Q: What does DFT-r2SCAN give for Zr2Pd2InSb [I-42d]?
A: The hydrostatic pressure coefficient of the energy gap is 6.0 meV/GPa, the theoretical dE_g/d ln V is -0.76 eV, the theoretical volume deformation potential of the minimum direct band gap is -0.76 eV and the bulk modulus (K) is 125 GPa.

Task: estimate the r²SCAN+U result for InAlVF6 [P312].
Answer: hydrostatic pressure coefficient of the energy gap 120 meV/GPa, theoretical dE_g/d ln V -4.73 eV, theoretical volume deformation potential of the minimum direct band gap -4.88 eV, relative change in magnetic moment per unit volumetric strain, (dM/M)/(dV/V) 0.00 and bulk modulus (K) 39.4 GPa

Task: estimate the DFT-r2SCAN result for troilite (ferrous sulfide).
Answer: hydrostatic pressure coefficient of the energy gap -8.4 meV/GPa, theoretical dE_g/d ln V 0.71 eV, theoretical volume deformation potential of the minimum direct band gap 0.61 eV, relative change in magnetic moment per unit volumetric strain, (dM/M)/(dV/V) 0.33 and bulk modulus (K) 84.6 GPa
In experiments on FeS (P-62c), the bulk modulus is 73 GPa (300 K, compression data).

Task: estimate the r²SCAN+rVV10 result for KCu2TaSe4 [Ama2].
Answer: hydrostatic pressure coefficient of the energy gap -37.0 meV/GPa, theoretical dE_g/d ln V 0.97 eV, theoretical volume deformation potential of the minimum direct band gap 0.79 eV and bulk modulus (K) 26.3 GPa